Computed values

r²SCAN0 gives SnGeS$_3$ [No. 14] a volume of 27 Å³/atom. Experiment gives it a volume of 24.47 Å³/atom (diffraction).